First-principles data

Compound & Space group & Case & Method & Remark & Result & experiment \\
\hline
CrSCl & Pmmn & two-dimensional crystal, thickness of 2 layers & r2SCAN meta-GGA & - & magnetic moment 1.00 μ_B/atom & - \\
(100)-oriented CdPb4Te5 surface & C2/m & 3.9 Å thick & r2SCAN meta-GGA & - & specific surface energy 0.33 J m-2 & - \\
In6TeS3Se2 & Cm & - & r2SCAN+D3(BJ) & - & unit cell dimension a 20.69 angstrom; b-axis length 4.003 angstrom; lattice constant c 8.778 angstrom; mass per unit volume 5.082 g/cc; average nearest-neighbour interatomic distance 2.584 angstrom; β (conventional cell) 105.7 degrees & - \\
Ru3Ti2Y & P4/mmm & - & DFT (PBEsol) & without LO-TO splitting & highest Γ-point phonon frequency 350 cm⁻¹ & - \\
(11-20)-oriented Sr2P surface & R-3m & 4.5 Å thick & vdW-DF & - & work function 1.76 eV & - \\
CuCo3 & R-3m & - & r2SCAN meta-GGA & - & magnetic moment 1.36 μ_B/atom & - \\
Pt2Ta & - & slab cut parallel to the (001) plane, about 10 Å thick, with nickel in place of the outermost platinum & BEEF-vdW & - & N(E) within ~0.2 eV of EF 0.723 states/eV per atom & - \\
CuIrB & Fdd2 & Cu_i⁰, 24 atoms per supercell, pure elements as reference & r2SCAN meta-GGA & doubtful: it includes the strain energy of another functional's geometry & formation energy 1.69 eV & - \\
TaSnPt2Se8 & Pm & neutral Ta interstitial, 24-atom cell, from the pure elements & MACE-MPA-0 (machine-learned potential) & doubtful: it includes the strain energy of another functional's geometry & formation energy 0.35 eV & - \\
Tl2VCl6 & Fm-3m & - & SCAN+rVV10 & doubtful: it includes the strain energy of another functional's geometry & formation energy -1.37 eV/atom & - \\
(111)-oriented CmPd3 surface & Pm-3m & 9.4 Å thick & DFT (PBEsol) & not the ground state & calculated energy gap 0.00 eV & - \\
SrI4 & P-1 & - & sX-LDA & - & calculated maximum gap around the Fermi energy 2.236 eV; calculated gap between the highest occupied and lowest unoccupied levels 2.236 eV & - \\
ZnPdRh2Sc4 & R-3m & Rh_Pd⁰, 32 atoms per supercell, pure elements as reference & DFT (PBEsol) & - & formation energy -0.24 eV & - \\
InMn2GaO6 & R3 & - & PBEsol+U & - & maximum local spin moment 4.433 μB & - \\
hP12-WB2 & P63/mmc & Ir substituting for W, 1 in 16 & r2SCAN meta-GGA & - & N(E) within ~0.4 eV of EF 0.260 states/eV per atom & - \\
Ga2PdRhLa & I-4m2 & Ag_Pd, 1 out of 5 & MS-B86bl & doubtful: it includes the strain energy of another functional's geometry & substitution energy E_sub 1.39 eV & - \\
Zr6C3N2 & C2/m & Vac_C⁰ (site 1 of 2), simulation box of 33 atoms & r2SCAN meta-GGA & - & N(E) within ~0.4 eV of EF 0.359 states/eV per atom & - \\
thortveitite-type Sc2Ge2O7 & - & In_Ge, 1 out of 6 & HSE06 hybrid DFT & - & substitution energy E_sub 3.97 eV & - \\
(11-20)-oriented MoCrCN surface & P-3m1 & 6.9 Å thick & r2SCAN+rVV10 & doubtful & magnetic moment 0.31 μ_B/atom & - \\
LiZnCl3 & C2/m & sheet, 1 layer & HSE06+D3 & - & E_vac − E_CBM 2.63 eV & - \\
1T-PdSe2 & P-3m1 & - & DFT-LDA & - & N(E) within ~0.4 eV of EF 0.406 states/eV per atom & - \\
TaAs & I41md & Nb_Ta, 1 out of 18 & vdW-DF2 & - & substitution energy E_sub -0.37 eV & - \\
SnPd5Te2 & I4/mmm & two-dimensional crystal, layer number N = 1 & TASK & - & N(E) within ~0.2 eV of EF 0.384 states/eV per atom & - \\
Ga2InTe3 & Cm & - & r2SCAN+rVV10 & - & hole effective mass mh* harmonically averaged over directions 0.318 m_e & - \\
L12 Ni3Pt & - & W_Pt, 1 out of 8 & r2SCAN+rVV10 & - & substitution energy E_sub 0.96 eV & - \\
HfGa2MgO6 & R3 & Li_Mg, 1 out of 4 & r2SCAN meta-GGA & - & cell spin magnetic moment 1 μB; maximum local spin moment 0.136 μB & - \\
hexagonal FeBaO3 & - & Re_Fe (site 1 of 2), 1 out of 6 & mBEEF & doubtful: it includes the strain energy of another functional's geometry & substitution energy E_sub -1.05 eV & - \\
InAg4Au & Cmmm & - & HSE06 hybrid DFT & - & calculated energy gap 0.00 eV & - \\
pyrite-type MgO2 & - & Ti_Mg, 1 out of 16 & HSE06 hybrid DFT & - & calculated maximum gap around the Fermi energy 3.661 eV; calculated gap between the highest occupied and lowest unoccupied levels 2.632 eV; cell spin magnetic moment 2 μB; maximum local spin moment 1.277 μB & MgO2 (Pa-3): optical gap 4.41 eV (nanostructure, UV-Vis absorption) \\
Ti4WNbSi2C8 & Pm & - & DFT (PBEsol) & - & N(E) within ~0.4 eV of EF 0.336 states/eV per atom & - \\
Sn3Zr2Se10 & C2/m & two-dimensional crystal, layer number N = 1 & r2SCAN+D3(BJ) & - & E_vac − E_VBM 6.22 eV & - \\
VRb2F2Cl4 & C2/m & - & HSEsol & - & calculated maximum gap around the Fermi energy 2.973 eV; calculated gap between the highest occupied and lowest unoccupied levels 2.973 eV; maximum local spin moment 0.817 μB & - \\